At the r²SCAN+D3(BJ) level, Hf5S2Se6Te2 [P3m1, trigonal] shows a volume of 25.5 Å³ per atom.
According to PET-OMat-S (machine-learned potential), Ca2FeIr4Ge3 [P-4m2, tetragonal] has a volume of 18.1 Å³ per atom.
According to MACE-MPA-0 (machine-learned potential), Co4CuAl3 [Pmmm, orthorhombic] (at 1.5 GPa) has a volume of 11.5 Å³ per atom.
According to WC, La2PdZnO6 [R-3, rhombohedral] has a volume of 12.3 Å³ per atom.
At the BEEF-vdW level, ZnSc2CSn [P4/mmm] shows a volume of 17.5 Å³ per atom.
At the PET-OMAD-S+D3(BJ) (machine-learned potential) level, C3H9ISn [P2_1/m, monoclinic] (at 1.5 GPa) shows a volume of 10.8 Å³ per atom.
At the PET-OMat-S (machine-learned potential) level, PtCo4Ni3 [Pmm2, orthorhombic] (-2% biaxial strain in the (010) plane) shows a volume of 11.2 Å³ per atom.
According to LDA, C10H4Br2N4S4 [P2_1/c, monoclinic] has a volume of 13.8 Å³ per atom. As measured, it has a volume of 15.41 Å³/atom (296 K, diffraction).